When ZnMnO2 (space group Pna21) is calculated with PBE+U, the atomic volume is 13.1 Å^3/atom. We ran r2SCAN meta-GGA on TlTaB2O6 (space group No. 33) and found that its atomic volume is 13.6 Å^3/atom. In experiments on NaCoF3 (Pnma), the ordered moment is 3.4 μB (for Co, 4.2 K). We ran r2SCAN+U on NaCoF3 (space group No. 167) and found that its largest site-resolved magnetic moment is 2.63 μ_B, its saturation magnetization is 0.00 T and its energy change from FM to the most stable non-FM ordering is -31 meV per magnetic atom. Measurements on BeCl2 (Ibam) find a volume of 22.58 Å³/atom (diffraction). We ran r2SCAN0 on BeCl2 (space group No. 205) and found that its atomic volume is 23.3 Å^3/atom. We ran r2SCAN+D4 on C3H3S2Br (space group No. 11) and found that its net magnetization is 0.00 μ_B/atom. We ran GGA-PBE on rock-salt HoSe (space group No. 225) and found that its calculated density is 8.63 g/cm³, its decomposition energy ΔEd (compound minus competing phases) is -114 meV per atom and its electronic DOS g(EF) is 0.50 per eV per atom. We ran r2SCAN meta-GGA on OsNb4N3H2 (space group No. 187) and found that its calculated density is 10.01 g/cm³, its decomposition energy ΔEd (compound minus competing phases) is 53 meV per atom, its E_coh is 6.12 eV per atom and its electronic DOS g(EF) is 0.10 per eV per atom. We ran r2SCAN+rVV10 on Ba2IrTaSe6 (space group No. 164) and found that its net magnetization is 0.00 μ_B/atom. In experiments on ZnS (P63mc), the band gap is 3.91 eV (2H, 2 K, gap at Gamma). We ran HSE06 hybrid DFT on wurtzite ZnS and found that its theoretical Eg is 3.50 eV. When Li4YScSi3 (space group Pm) is calculated with GGA-PBE, the ΔEf is -0.42 eV per atom. When ScMgAg (space group No. 189) is calculated with GGA-PBE, the bulk modulus B0 is 63 GPa. We ran HSE06 hybrid DFT on Na5TlS4 (space group No. 18) and found that its theoretical Eg is 2.37 eV. When Sr2VSiO6 (space group No. 225) (spin polarization neglected) is calculated with r2SCAN meta-GGA, the ΔEf is -2.99 eV per atom. We ran GGA-PBE on GdCoO2 (space group No. 166) and found that its largest site-resolved magnetic moment is 6.78 μ_B, its saturation magnetization is 0.00 T and its energy change from FM to the most stable non-FM ordering is -12 meV per magnetic atom. Measurements on ErCl3 (C2/m) find a formation enthalpy of -229.1 kcal/mol (298 K). We ran r2SCAN meta-GGA on ErCl3 (space group No. 12) and found that its ΔEf is -2.62 eV per atom. We ran GGA-PBEsol on LuCoGa5 (space group No. 123) and found that its net magnetization is 0.00 μ_B/atom. We ran GGA-PBE on CeFe2P2 (space group No. 139) and found that its net magnetization is 0.00 μ_B/atom. When Li4Co5O10 (space group No. 166) is calculated with r2SCAN meta-GGA, the ΔEf is -1.64 eV per atom. When CsNbMo2S6 (space group No. 25) is calculated with r2SCAN+rVV10, the ΔEf is -1.23 eV per atom. We ran r2SCAN+rVV10 on CsBiMo2O8 (space group No. 147) and found that its net magnetization is 0.00 μ_B/atom. When MnCuGe (space group No. 62) is calculated with r2SCAN meta-GGA, the ΔEf is -0.11 eV per atom. When NaB2H7 (space group No. 34) is calculated with r2SCAN meta-GGA, the atomic volume is 8.8 Å^3/atom. We ran r2SCAN meta-GGA on Rh2NbSb (space group No. 139) and found that its atomic volume is 16.2 Å^3/atom. When BPS4 (I222) is measured, the density is 1.98 g/cm³ (α, orthorhombic, experimental, not X-ray). When BPS4 (alloy, Ibam) is measured, the band gap is 3.3 eV (UV-vis-NIR spectroscopy). When BPS4 (space group No. 23) is calculated with r2SCANh, the theoretical lowest direct bandgap is 3.43 eV, the calculated density is 1.97 g/cm³ and the decomposition energy ΔEd (compound minus competing phases) is -28 meV per atom.